DFT results

CsGaSe2-mC16 (C2/c, #15) was studied in r²SCAN+rVV10, where its volume per atom equals 33 A^3/atom.
BeMnGeTe4 (I-4) was studied in r²SCAN+rVV10, where its volume per atom equals 29 A^3/atom.
NaNi2AlO6 (P2/m) was studied in r²SCAN+rVV10, where its volume per atom equals 11 A^3/atom.
Within r2SCAN, PtSiZr (P63mc, #186) is found to have a volume per atom of 17 A^3/atom. When PtSiZr (Pnma) is measured, the volume is 16.17 Å³/atom (295 K, diffraction).